- RhNiF<sub>6</sub> [R-3, no. 148]: OFR2 largest spin moment on one atom 1.734 μB
- InAuNiPd [Pmmm, no. 47]: PBEsol lowest optical phonon at the zone centre (negative if imaginary) 91.43 cm⁻¹
- Ga<sub>2</sub>CuTi [P4/mmm, no. 123]: LDA theoretical band gap 0.00 eV
- calcite calcium carbonate, under 8 GPa pressure: SevenNet-0+D3(BJ) (machine-learned potential) volume 11.3 Å³ per atom [experiment: CaCO3 (R-3c) at ambient pressure: volume = 12.27 Å³/atom (diffraction)]
- rhombohedral lanthanum gallate, ε<sub>biax</sub> = +3.6% in the (0001) plane: AM05 (remark: without LO-TO splitting) top optical phonon 620 cm⁻¹
- ordered VSe<sub>1.5</sub>Te<sub>0.5</sub> [P-6m2, no. 187]: HSE06+D3(BJ) volume 20.0 Å³ per atom
- AgPd<sub>2</sub>Sb [Fm-3m, no. 225]: PBEsol (remark: without LO-TO splitting) top optical phonon 159 cm⁻¹
- SrHgSi [P63/mmc], +1.6% uniaxial strain along [0001]: r2SCAN lowest optical phonon at the zone centre (negative if imaginary) 49.97 cm⁻¹
- Y<sub>2</sub>S<sub>2</sub>Te [Immm, no. 71]: r2SCAN energy of formation -2.20 eV per atom
- Hg<sub>2</sub>Cd<sub>3</sub>Se<sub>2</sub>Te<sub>3</sub> [R3m, no. 160]: PBEsol energy of formation -0.34 eV per atom
- Zn<sub>4</sub>SSe<sub>2</sub>Te [I-42m, no. 121]: BEEF-vdW volume 24.5 Å³ per atom
- Ga<sub>5</sub>In<sub>3</sub>Se<sub>5</sub>S<sub>3</sub> [P3m1, no. 156], under 4 GPa pressure: HISS theoretical smallest direct gap 2.094 eV